Calculated properties

We ran DFT (PBEsol) on Fe₂AgGa₃ (P4/mmm, tetragonal) (spin-unpolarized) and found that its V/N is 13 A^3/atom. We ran MACE-MPA-0 (machine-learned potential) on zirconia (ZrO₂) (Pbcn, orthorhombic) and found that its V/N is 13 A^3/atom. When ZrO2 (P21/c) is measured, the volume is 11.88 Å³/atom (diffraction). We ran PET-OMat-S+D3(BJ) (machine-learned potential) on Ar (Im-3m) (at 2 GPa) and found that its V/N is 33 A^3/atom. We ran rev-vdW-DF2 on POBr3 (Pmn21) and found that its V/N is 32 A^3/atom. When POBr3 (Pnma) is measured, the volume is 29.13 Å³/atom (diffraction).